DFT results

InCdSbTe [R3m] | SevenNet-0+D3(BJ) (machine-learned potential) | K_0 40 GPa
PbGaPt10 [Pmmm] | PET-MAD-S 1.6 (machine-learned potential) | K_0 192 GPa
Ti2Sn2S5Se3 [P3m1] | PET-OMat-S+D3(BJ) (machine-learned potential) | K_0 41 GPa
Co2Cd2RbKCl12 [C2] | PET-OMat-S (machine-learned potential) | K_0 18 GPa
AlFeRuTa [F-43m] | HSE06 | K_0 250 GPa
AlAs [Pa-3], on the lattice of GaAs | GFN1-xTB (tight binding) | K_0 32 GPa; vs experiment: unstrained AlAs (F-43m): bulk modulus = 77.2 GPa
BiSbSe2Te [P3m1], on the lattice of InSbSe2Te | r²SCAN+D3(BJ) | K_0 55 GPa; vs experiment: BiSbSe2Te (alloy, R-3m): bulk modulus = 46.5 GPa (high-pressure X-ray diffraction)
GaHf4GeC2 [P-6m2] | PBEsol | K_0 158 GPa
Ti2BiAs [R-3m] | PBEsol | K_0 101 GPa
Al5Ru2Ti [Pmmm] | HSE06 | K_0 166 GPa
TiMoN2 [R-3m] | MACE-MPA-0 (machine-learned potential) | K_0 278 GPa
zinc metagermanate (ZnGeO3) [R32] | r2SCAN | K_0 211 GPa
Co4CdIn3 [P4/mmm], on the lattice of Co4ZnIn3 | PBEsol | K_0 194 GPa
Pb4BiSbBr2 [Imma] | SevenNet-l3i5 (machine-learned potential) | K_0 26 GPa
Mg3Y4Fe2 [P2/m] | MACE-MPA-0 (machine-learned potential) | K_0 40 GPa
Li2CsCl3 [P-4m2], on the lattice of CsLi2Br3 | AM05 | K_0 9 GPa
Tl5Zr4Sc [P4/mmm] | PET-OMat-S (machine-learned potential) | K_0 79 GPa
Cd2Co2Ir2ZrHf [P-4m2] | r2SCAN | K_0 186 GPa
TiSiC2 [P63mc] | PBEsol | K_0 188 GPa
C18H14O2Se2 [P-1] | rVV10 | K_0 15 GPa
Sc4InC2Pb [P-6m2] | PBEsol | K_0 92 GPa
Al4NiCoRu2 [P4mm] | PBEsol | K_0 198 GPa
Zn4Sn3SiAs8 [C2] | PET-OMAD-S (machine-learned potential) | K_0 59 GPa
yttrium arsenate (YAsO4) [P21/c] | r2SCAN | K_0 178 GPa; vs experiment: YAsO4 (zircon, I41/amd): bulk modulus = 142 GPa (powder, 300 K, high-pressure XRD)
CdHgZnSe3 [P3m1] | Stillinger-Weber (force field) | K_0 57 GPa
AgCu7 [Fm-3m] | LDA+SOC | K_0 179 GPa
CuLi7 [Fm-3m] | BEEF-vdW | K_0 23 GPa
PtWGe [Pnma] | r2SCAN | K_0 243 GPa
MgCd4STe4 [R3m] | r2SCAN | K_0 42 GPa
Fe2Al3Sn [Fd-3m] | PBEsol | K_0 137 GPa
La3AgN3 [P4/mmm] | PBEsol | K_0 121 GPa
RhCo6Pd [P-6m2] | PET-OMat-S (machine-learned potential) | K_0 145 GPa